{"compound": "Ti2ZrZn", "space_group": "P4mm, no. 99", "method": "MACE-MPA-0 (machine-learned potential)", "volume [Å^3/atom]": 18}
{"compound": "alpha-CF4", "method": "rVV10", "lowest ω_opt(Γ) (< 0 if imaginary) [cm-1]": 37.49}
{"compound": "RbRhTe2", "space_group": "R-3m, no. 166", "method": "HSE06", "calculated direct band gap [eV]": 1.263}
{"compound": "CaAuZn2Si", "space_group": "I4mm", "method": "MACE-MPA-0 (machine-learned potential)", "K_0 [GPa]": 71}
{"compound": "NbMoSSe3", "space_group": "P3m1", "method": "rVV10", "elastic tensor component C33 [GPa]": 56.64, "elastic tensor component C44 [GPa]": 8.63, "VRH Poisson's ratio": 0.283}
{"compound": "Ti2HfNbRu4", "space_group": "P4/mmm, no. 123", "method": "MACE-MPA-0 (machine-learned potential)", "ΔH_f [eV per atom]": -0.6}
{"compound": "CuC4N2H4Cl2", "space_group": "C2/m, no. 12", "system": "at p = 6 GPa", "method": "vdW-DF", "volume [Å^3/atom]": 11, "observed": "CuC4N2H4Cl2 (C2/m) at ambient pressure: volume 11.66 Å³/atom (293 K, diffraction)"}
{"compound": "Ca2ScO3", "space_group": "Immm, no. 71", "method": "r²SCAN", "bulk resistivity at room temperature [μΩ-cm]": 24}